First-principles data

cubic scandium oxide was studied in rev-vdW-DF2, where its cell volume per atom equals 11.9 Å³/atom. Experimentally, Sc2O3 (Ia-3) has a volume of 11.96 Å³/atom (diffraction).

Within PBE+D3, γ-cesium lead iodide is found to have a cell volume per atom of 47.2 Å³/atom. In the lab, CsPbI3 (Pnma) shows a volume of 44.39 Å³/atom (293 K, diffraction).